C6H14N4O6 (P21/c): theory against experiment

### Volume
| source | value | notes |
|---|---|---|
| rVV10 | 8.528 Å³/atom | calculated |
| r2SCAN+rVV10 | 8.27 Å³/atom | calculated |
| r2SCAN+D3(BJ) | 8.401 Å³/atom | calculated |
| HSE06+D3 | 8.603 Å³/atom | calculated |
| PET-MAD-S 1.6+D3(BJ) (machine-learned potential) | 8.521 Å³/atom | calculated |
| experiment | 9.17 Å³/atom | 100 K, diffraction |